Bi2Sb2S3 in R-3m
functional: rVV10
atomic volume: 28.5 A^3/atom

In2Ga2S2TeSe in Pm
functional: r2SCAN
remark: doubtful: it relaxed to a cell whose proportions differ from the given one's by over 8%
atomic volume: 26.7 A^3/atom

LiMg2Ir3Ni3Ga3 in Imm2
functional: HSE06
atomic volume: 13.0 A^3/atom

In4AlP4As in I-4m2
functional: HSE06
atomic volume: 25.1 A^3/atom

HgNi in Pm-3m
functional: vdW-DF2
atomic volume: 17.7 A^3/atom
experimental value: HgNi (P4/mmm): volume 13.99 Å³/atom (diffraction)

ScTaAg in P4/nmm
functional: PBEsol
atomic volume: 18.6 A^3/atom

Ir2Au in I4/mmm
functional: LDA
atomic volume: 14.8 A^3/atom

Mo6RhAl in Pm-3
functional: r2SCAN
atomic volume: 15.2 A^3/atom

Mg4SeTe3 in Pm
functional: r2SCAN
atomic volume: 31.8 A^3/atom

Ba3Ti2S7 in I4/mmm, at 2 GPa
functional: PET-OMAD-S (machine-learned potential)
atomic volume: 22.8 A^3/atom

HfZrS4 in C2/m, -1.5% strain applied along the [010] axis
functional: r2SCAN+D3(BJ)
atomic volume: 22.7 A^3/atom

ZnY2ScC in P4/mmm
functional: r2SCAN+SOC
atomic volume: 21.5 A^3/atom

Nb4Mn in I4/m, +1% biaxial strain in the (001) plane
functional: PET-MAD-S 1.6 (machine-learned potential)
atomic volume: 16.8 A^3/atom

Al6P3As2Sb in P3m1
functional: PBEsol
atomic volume: 22.5 A^3/atom

Cr2AlB2 in Cmmm
functional: r2SCAN
atomic volume: 9.3 A^3/atom

half-Heusler TiPtSn in F-43m
functional: LAK
atomic volume: 20.4 A^3/atom
experimental value: volume 19.48 Å³/atom (diffraction)

BeCu2GeS4 in I-42m
functional: r2SCAN+rVV10
atomic volume: 17.0 A^3/atom

CdAlInO4 in Imma
functional: HSE06
atomic volume: 12.1 A^3/atom

Ga3Al2P4Sb in R3m
functional: GFN1-xTB (tight binding)
atomic volume: 23.1 A^3/atom

Sc3Bi2S in Immm
functional: HSE06
atomic volume: 23.7 A^3/atom

TiZr3SSe7 in P3m1, +0.5% equibiaxial strain in (0001)
functional: rVV10
atomic volume: 25.0 A^3/atom

Ir4Cu3 in R3
functional: optB88-vdW
atomic volume: 13.6 A^3/atom

Cu3AsSe4 in P-43m
functional: TPSS
atomic volume: 22.0 A^3/atom

ScAl2CNO in R-3m
functional: SevenNet-l3i5+D3(BJ) (machine-learned potential)
atomic volume: 11.0 A^3/atom

TiCu2Al in Fm-3m
functional: r2SCAN-L
atomic volume: 13.5 A^3/atom
experimental value: volume 13.66 Å³/atom (diffraction)

KRbLi2ZrTe4 in P2
functional: WC
atomic volume: 34.1 A^3/atom

Bi3InS6 in R3m, +1.5% biaxial strain in the (0001) plane
functional: PET-MAD-S 1.6+D3(BJ) (machine-learned potential)
atomic volume: 25.2 A^3/atom

Sc2Au3In2 in R-3m
functional: HSE12s
atomic volume: 21.4 A^3/atom

PtNiGe2Si2 in R-3m, -1.2% strain applied along the [0001] axis
functional: r2SCAN
atomic volume: 15.6 A^3/atom

BeCdSeTe in I212121
functional: optPBE-vdW
atomic volume: 25.9 A^3/atom

SnGe3 in Cmcm
functional: r2SCAN
atomic volume: 25.8 A^3/atom

BiGaF6 in R-3, -1% equibiaxial strain in (11-20)
functional: HSE06
atomic volume: 16.1 A^3/atom